According to DD-RSH-CAM, GaAgSO5 (C2/c, #15) (on the lattice of AgInSO5) has a computed lowest direct band-gap energy E_dir of 5.272 eV.
According to rVV10, Sb2AsS2 (C2/m, #12) (at 1 GPa) has a cell volume per atom of 25.0 Å3/atom. Experiment gives Sb2AsS2 (C2/m) at ambient pressure a volume of 24.04 Å³/atom (diffraction).
According to DFT-r2SCAN, Zn2PbCs2O4 (C2/m, #12) has a directionally averaged hole effective mass (harmonic mean) of 2.311 m₀.
At the PET-MAD-S 1.6 (machine-learned potential) level, SrSeF6 (C2/m, #12) (remark: doubtful: it relaxed to a cell whose proportions differ from the given one's by over 8%; without LO-TO splitting) shows an ω_max(Γ) of 522 1/cm.
According to PET-OMat-S (machine-learned potential), AgNi2Cu3 (P6/mmm) has a lowest zone-center optical phonon frequency (negative if imaginary) of -78.90 1/cm.
At the DFT-r2SCAN level, PdMoNb2 (P4/mmm, #123) shows a density of states N(E) averaged over approximately EF ± 0.2 eV of 0.889 states/eV per atom and a mean Fermi velocity ⟨vF⟩ of 4.006 10⁵ m/s.
According to DFT (LDA), Ni2V (Cmcm, #63) has a net magnetization of 0.05 Bohr magnetons per atom.
At the DFT-PBEsol level, La3YO (Pm-3m) (at 0.5 GPa) (remark: without LO-TO splitting) shows an ω_max(Γ) of 298 1/cm.
According to DFT-r2SCAN, Ga3Ru2 (I4/mmm, #139) (+1.5% uniaxial strain along [100]) (remark: without LO-TO splitting) has an ω_max(Γ) of 241 1/cm.
According to DFT-HSE06, Mg3BN3 (P63/mmc) (+0.75% biaxial strain in the (0001) plane) has a lowest zone-center optical phonon frequency (negative if imaginary) of 54.59 1/cm.
At the DFT-HSE06 level, Pb2AuNi (P-3m1, #164) (-2.4% biaxial strain in the (10-10) plane) (remark: doubtful) shows a strain energy per atom of 5.107 meV atom⁻¹.
According to optB88-vdW, Ga2AuPdCa (I-4m2, #119) (remark: doubtful: it includes the strain energy of another functional's geometry) has a heat of formation of -0.62 eV/atom.